When FePd (Pm-3m) (at 1.5 GPa) is calculated with EAM (force field) (remark: not the ground state), the volume is 13 Å³ per atom.

When NiPd (P3̄m1, no. 164) (uniaxial strain ε = -1% along [112̄0]) is calculated with DFT (PBE), the volume is 13 Å³ per atom.

When In2NAs (P3m1) is calculated with PW91, the volume is 23 Å³ per atom.

When ordered W₀.₅Mo₀.₅O₃ (P4/mmm, no. 123) (5 GPa) is calculated with r2SCAN meta-GGA, the volume is 13 Å³ per atom.

When NbMoN₂ (P3m1, no. 156) is calculated with DFT (PBEsol), the volume is 12 Å³ per atom.

When ScCu₂InO₄ (C2/m, no. 12) (under biaxial strain of -0.75% in the (001) plane) is calculated with DFT (PBEsol), the volume is 13 Å³ per atom.

We ran GFN1-xTB (tight binding) on anatase TiO2 (I41/amd) and found that its volume is 10 Å³ per atom. Measurements on TiO2 (I41/amd) find a volume of 11.36 Å³/atom (diffraction).

We ran r2SCAN meta-GGA on ordered Si₀.₅Ge₂.₅N₄ (Cc, no. 9) and found that its volume is 12 Å³ per atom.

When hexagonal-diamond Ge (P6₃/mmc, no. 194) is calculated with DFT (PBEsol), the volume is 23 Å³ per atom. In the lab, Ge (Fd-3m) shows a volume of 22.64 Å³/atom (298 K, diffraction).

We ran MACE-MPA-0 (machine-learned potential) on ordered Sn₀.₆₂₅Si₀.₃₇₅ (P3m1, no. 156) (under biaxial strain of +0.75% in the (0001) plane) and found that its volume is 30 Å³ per atom.

When ordered W₀.₂₅Mo₀.₇₅S₂ (Pmm2, no. 25) is calculated with GFN1-xTB (tight binding) (remark: doubtful: it relaxed to a cell whose proportions differ from the given one's by over 8%), the volume is 18 Å³ per atom.

We ran DFT (PBE) on PbSrTi₂O₆ (P4mm, no. 99) (uniaxial strain ε = -1.5% along [110]) and found that its volume is 13 Å³ per atom.

When RbPbI₂Br (P4/mmm, no. 123) is calculated with PBE+D3, the volume is 47 Å³ per atom.

We ran PET-MAD-S 1.6 (machine-learned potential) on alpha-WP₂ (uniaxial strain ε = -1.5% along [010]) and found that its volume is 15 Å³ per atom. In experiments on unstrained WP2 (C2/m), the volume is 14.60 Å³/atom (diffraction).

We ran DFT (PBEsol) on IrCu7 (P4/mmm) (-1.5% uniaxial strain along [110]) and found that its volume is 12 Å³ per atom.

We ran DFT (PBE) on IrCoAl2 (P4/mmm) and found that its volume is 13 Å³ per atom.